At the PBEsol level, Al$_{2}$SiO$_{5}$ [Cmcm] shows a lattice constant a of 3.552 Å, a lattice constant b of 9.206 Å, a lattice constant c of 9.089 Å, a density of 3.622 g/cm³, a mean distance to the nearest neighbour of 1.782 Å and a mean distance from Si to its 6 nearest neighbours of 1.805 Å. As measured, Al2SiO5 (β) has a density of 3.25 g/cm³.
At the PBEsol level, PbAu$_{2}$Ca$_{2}$ [P4/mbm] shows a lattice constant a of 7.942 Å and a lattice constant c of 3.844 Å. In experiments on PbAu2Ca2 (P4/mbm), a = 8.038, c = 3.825 Å (293 K, diffraction).
At the PBEsol level, oxygen on the nitrogen site ($\mathrm{O_{N}}$) (next to 3 Ge) in Ge$_{3}$Si$_{3}$N$_{8}$ [P$\bar{6}$] (4.17% O doping) shows a lattice constant a of 7.876 Å, a lattice constant c of 3.001 Å, a mean distance from the doped site to its 3 nearest neighbours of 1.918 Å and a change in volume per atom of 1.164 %.
At the r2SCAN level, germanium on the aluminum site ($\mathrm{Ge_{Al}}$) in zinc-blende aluminum nitride (1 of 27 replaced) shows a lattice constant a of 4.372 Å, a mean distance from the doped site to its 4 nearest neighbours of 1.882 Å and a change in volume per atom of 0.124 %.